DFT results

Formula & Space group & System & Theory & Remark & Result & observed \\
\hline
Gd3GaO & Pnma & - & r2SCAN & - & largest atomic moment 7.12 μB; magnetisation 2.45 T; size of the spin polarisation at Fermi level 100 %; lead of parallel spins over the best other order 73 meV per magnetic atom & - \\
monoclinic ZrO2 & P21/c & start: r²SCAN & G₀W₀@r2SCAN & - & least direct gap by G0W0 from r2SCAN 5.62 eV; excess of the least direct gap over the band gap by G0W0 from r2SCAN 0.05 eV & smallest direct gap 5.3 eV (monoclinic, electron energy loss spectroscopy) \\
K2Na4Fe2O5 & P42/mnm & neutral O vacancy & r2SCAN+U & - & change of the net moment by a vacancy 0.00 μB & - \\
CsTaN2 & I-42d & (301) surface & r2SCAN+rVV10 & - & surface energy 1.79 J/m2 & - \\
Fe2TiO5 & C2/c & - & r2SCAN & - & largest atomic moment 3.68 μB; magnetisation 0.00 T; lead of parallel spins over the best other order -237 meV per magnetic atom & - \\
Sn4P3 (tetratin triphosphide) & R-3m & (0001) slab & r2SCAN & on (0001), O next to Sn, H to P & barrier to splitting adsorbed H2O in r2SCAN 1.13 eV; barrier to splitting gaseous H2O in r2SCAN 1.02 eV; energy of H2O's fragments side by side in r2SCAN 0.67 eV; transition-state energy for splitting H2O in r2SCAN 1.017 eV & - \\
Mg2Cd2Te3Se & C2 & - & r2SCAN & - & energy of formation -0.88 eV/atom & - \\
Cu2CdSnTeSe3 & Cm & (001) surface & r2SCAN+rVV10 & - & surface energy 0.40 J/m2 & - \\
NaHg2O2I & P6222 & - & r2SCAN & - & energy of formation -0.82 eV/atom & - \\
Zr27AsTe26 & P-6m2 & - & r2SCAN & - & shear modulus 63 GPa; Young's modulus 156 GPa & - \\
Cd3ZnSe4 & P-43m & - & the study of doping limits (r2SCAN+rVV10, against HSE06's band edges) & - & n-type doping limit below the conduction-band bottom -0.69 eV; p-type doping limit above the valence-band top -0.19 eV & - \\
TiFe48Sn15 & Fmm2 & - & r2SCAN & - & energy of formation 0.07 eV/atom & - \\
MgTi2O4 & I41/a & - & r2SCAN+U & - & volume 11.2 Å³/atom & - \\
Cs3P2(11-1) & C2/c & - & r2SCAN+rVV10 & - & work function 1.33 eV & - \\
SmTe3 & Cmcm & - & r2SCAN+D4 & - & density 7.16 g/cm³; energy above competing phases -20 meV/atom; states at Fermi level 0.20 per eV per atom & - \\
Ca24Co5GaO36 & P-3 & - & r2SCAN+U & - & energy of formation -2.70 eV/atom & - \\
Mo2IrB2(110) & Pnnm & - & PBEsol & - & surface energy 3.24 J/m2 & - \\
Na2TiBr6(0001) & R-3 & - & band alignment in G0W0 (on r2SCAN's bands) & - & ionisation energy by G0W0 8.59 eV; electron affinity by G0W0 5.09 eV & - \\
Nb48Si15As & P1 & (010) surface & r2SCAN & - & surface energy 2.51 J/m2 & - \\
TaSb3O8 & Pc & - & r2SCAN+rVV10 & - & volume 13.1 Å³/atom & - \\
orthorhombic calcium manganite(011) & - & - & r2SCAN+U & - & surface energy 1.51 J/m2 & - \\
FeCoSi2 & P21 & - & PBEsol & - & mean surface energy of the equilibrium shape 2.484 J/m²; flatness of the equilibrium shape 1.01; elongation of the equilibrium shape 1.01; sphericity of the equilibrium shape 0.96; formation energy of a 5 nm particle -0.461 eV per atom & - \\
Hf3SnO8 & P-1 & - & HSE06 & - & calculated band gap 5.54 eV & - \\
YAlC & P4/nmm & - & r2SCAN & - & mean surface energy of the equilibrium shape 1.09 J/m²; share of the equilibrium shape on its main form of face 71 %; flatness of the equilibrium shape 1; elongation of the equilibrium shape 1.5; sphericity of the equilibrium shape 0.84; formation energy of a 5 nm particle -0.267 eV per atom & - \\